DFT results

PBEsol run on rock-salt GaN (Fm-3m), +2% uniaxial strain along [001] (remark: without LO-TO splitting) finished: ω_max(Γ) = 275 cm-1; vs measured: unstrained GaN (F-43m): highest zone-centre phonon = 552 cm⁻¹
r2SCAN run on MgLuZn (P-62m) (remark: without LO-TO splitting) finished: ω_max(Γ) = 262 cm-1